Computed values

LDA gives YSi2NbO8 (I-4) (remark: doubtful: it includes the strain energy of another functional's geometry) a formation energy of -3.27 eV atom⁻¹.
r2SCAN+D3(BJ) gives C3ClN (P21/m) a CBM effective mass of 1.18 m_0.
PBEsol gives Li2TiTeO6 (Fm-3m) a calculated direct gap Eg,dir of 1.914 eV. In the lab, Li2TiTeO6 (Pnn2) shows a band gap of 3.67 eV.
PBEsol gives D022 VNi3 (I4/mmm) (+0.8% uniaxial strain along [001]) an electronic DOS in a window of about ±0.2 eV centered on the Fermi energy of 0.672 states/eV per atom, an average electron speed at the Fermi level of 2.724 10⁵ m/s, a strain energy per atom of 0.523 meV atom⁻¹ and a stress along the uniaxial loading direction (positive for tension) of 1.805 GPa.
HSE06 gives Hf2RuCu (Fm-3m) (+0.8% uniaxial strain along [110]) an electronic DOS in a window of about ±0.2 eV centered on the Fermi energy of 0.501 states/eV per atom, an average electron speed at the Fermi level of 4.110 10⁵ m/s, a strain energy per atom of 0.609 meV atom⁻¹ and a stress along the uniaxial loading direction (positive for tension) of 1.313 GPa.
r²SCAN gives Al6P5As (P-4m2) (-0.8% uniaxial strain along [001]) a mean transverse normal strain of 0.264 %.
TM gives VZn3 (P63/mmc) (remark: doubtful: it includes the strain energy of another functional's geometry) a total energy with respect to the Pm-3m structure of 81.21 meV atom⁻¹.
PBEsol predicts that chalcopyrite AgGaTe2 (-0.75% uniaxial strain along [110]) has a lowest q = 0 optical phonon frequency ν_opt (minus sign if imaginary) of 31.06 cm⁻¹.